DFT results

According to LDA+SOC, cubic diamond (C) has a calculated bandgap energy of 4.11 eV. As measured, it has a band gap of 5.5 eV (diamond).

According to HSE06, B19 VPt (under uniaxial strain of +4.5% in the [001] direction, other dimensions fixed) (remark: without LO-TO splitting) has a highest phonon wavenumber at q = 0 (without LO–TO splitting) of 215 cm⁻¹.

According to r2SCAN, Be5S4Te (space group I-4m2) has a ρ of 3.137 g/cm3, a mean nearest-neighbour distance of 2.158 angstrom, a unit-cell edge length a of 3.568 angstrom, a c of 25.02 angstrom and a ⟨dNN⟩ (Be site, 4-fold coordination) of 2.182 angstrom.

According to r2SCAN, Ba4TeO3 (space group Pm-3m) has an enthalpy of formation of -2.08 eV atom⁻¹.

At the PBEsol level, Sn2C9Si (space group P3m1) shows a calculated bandgap energy of 0.00 eV.

At the PET-OMat-S (machine-learned potential) level, Mg2Ru2P (space group P4/mbm) shows a shear modulus (VRH average) of 51.49 GPa, a modulus of elasticity (Hill average) of 136.3 GPa, a single-crystal elastic constant C11 of 241.3 GPa, a single-crystal elastic constant C12 of 177.7 GPa, a single-crystal elastic constant C13 of 53.00 GPa and a single-crystal elastic constant C33 of 173.3 GPa.

According to LDA, Zr2Fe2Al (space group Immm) has a mean density of states in a window of roughly ±0.2 eV centred on EF of 0.758 states/eV per atom.

At the WC level, ZrNbCGe (space group P-3m1) shows a mean density of states in a window of roughly ±0.2 eV centred on EF of 0.387 states/eV per atom.

At the DD-r²SCANH level, SnO (space group Pmn21) shows a calculated bandgap energy of 2.51 eV. In the lab, SnO (P4/nmm) shows a band gap of 0.7 eV.

At the r2SCAN level, NaLiH4O2BrI (space group Pm) (at p = 8 GPa) shows a lowest zone-center optical phonon frequency (negative if imaginary) of 89.49 cm⁻¹, an average high-frequency dielectric constant of 3.118 and a zero-frequency electronic refractive index (directional average) of 1.766.

At the PET-OMAD-S (machine-learned potential) level, LaInGaSn (space group Pmmm) (remark: without LO-TO splitting) shows a highest phonon wavenumber at q = 0 (without LO–TO splitting) of 150 cm⁻¹.

According to LDA (VWN), TaTi3Mo4 (space group Pmmm) has a calculated bandgap energy of 0.00 eV.